Simulation summary

HfAg$_{3}$ (Pm-3m) / PET-OMat-S (machine-learned potential) / longitudinal speed of sound in a polycrystal 3.377 km/s / transverse speed of sound in a polycrystal 1.246 km/s / elastic Debye temperature 157.7 K
NbMnCoAl (F-43m) / SevenNet-0 (machine-learned potential) / longitudinal speed of sound in a polycrystal 6.044 km/s / transverse speed of sound in a polycrystal 2.815 km/s / elastic Debye temperature 397.4 K
NbZn$_{2}$ (Fd-3m) / PBE / longitudinal speed of sound in a polycrystal 5.592 km/s / transverse speed of sound in a polycrystal 3.234 km/s / elastic Debye temperature 432.6 K
GeO (germanous oxide) (Fm-3m) / MACE-MPA-0 (machine-learned potential) / longitudinal speed of sound in a polycrystal 6.560 km/s / transverse speed of sound in a polycrystal 2.640 km/s / elastic Debye temperature 372.1 K
B2 AuY (Pm-3m) / PET-OMat-S (machine-learned potential) / longitudinal speed of sound in a polycrystal 3.394 km/s / transverse speed of sound in a polycrystal 1.614 km/s / elastic Debye temperature 189.0 K
CaB$_{6}$ (calcium boride) (Pm-3m), lattice parameters set to LaB$_{6}$ values / AM05 / longitudinal speed of sound in a polycrystal 10.35 km/s / transverse speed of sound in a polycrystal 5.840 km/s / elastic Debye temperature 895.8 K [lab value: unstrained CaB6 (Pm-3m): Debye temperature = 700 K (diffraction, x-ray)]
AuCu3-type lanthanum tristannide / PBE+D3 / longitudinal speed of sound in a polycrystal 3.628 km/s / transverse speed of sound in a polycrystal 2.022 km/s / elastic Debye temperature 223.3 K [lab value: Debye temperature = 205 K (calorimetric, experimental value quoted from Bucher et al.)]
FePt (iron platinum) (Pm-3m) / EAM (force field) (remark: not the ground state) / longitudinal speed of sound in a polycrystal 4.446 km/s / transverse speed of sound in a polycrystal 1.984 km/s / elastic Debye temperature 288.6 K [lab value: FePt (L1_0, P4/mmm): Debye temperature = 340 K (correlated Debye model)]
CaMgGe (F-43m) / SevenNet-0 (machine-learned potential) / longitudinal speed of sound in a polycrystal 4.915 km/s / transverse speed of sound in a polycrystal 2.744 km/s / elastic Debye temperature 306.4 K
half-Heusler TiFeTe / MACE-MPA-0 (machine-learned potential) / longitudinal speed of sound in a polycrystal 5.805 km/s / transverse speed of sound in a polycrystal 2.727 km/s / elastic Debye temperature 360.1 K
rocksalt zirconium(III) nitride / PET-OMAD-S (machine-learned potential) / longitudinal speed of sound in a polycrystal 7.514 km/s / transverse speed of sound in a polycrystal 4.257 km/s / elastic Debye temperature 619.4 K [lab value: Debye temperature = 515 K (B1, calorimetric, computed per mole of metal atoms only, low-temperature specific heat)]
Zr$_{3}$NbC$_{4}$ (Pm-3m) / PET-OMat-S (machine-learned potential) / longitudinal speed of sound in a polycrystal 8.150 km/s / transverse speed of sound in a polycrystal 4.943 km/s / elastic Debye temperature 699.1 K
half-Heusler ScPtSb / PET-OMat-S (machine-learned potential) / longitudinal speed of sound in a polycrystal 4.387 km/s / transverse speed of sound in a polycrystal 2.367 km/s / elastic Debye temperature 281.8 K
Fe$_{5}$Mn$_{3}$ (Im-3m) / MEAM (force field) / longitudinal speed of sound in a polycrystal 5.845 km/s / transverse speed of sound in a polycrystal 3.176 km/s / elastic Debye temperature 461.6 K
IrAl3 (Pm-3m) / PET-MAD-S 1.6 (machine-learned potential) / longitudinal speed of sound in a polycrystal 5.343 km/s / transverse speed of sound in a polycrystal 2.772 km/s / elastic Debye temperature 381.3 K
AgMo3 (Pm-3m) / EAM (force field) / longitudinal speed of sound in a polycrystal 4.811 km/s / transverse speed of sound in a polycrystal 2.252 km/s / elastic Debye temperature 290.6 K